DFT results

In experiments on GaP (F-43m), the volume is 20.24 Å³/atom (diffraction). hexagonal gallium phosphide was studied in PW91, where its volume equals 21.2 Å³/atom. Within rVV10, Ge₂SbInTe₅ [P3m1] is found to have a volume of 31.5 Å³/atom.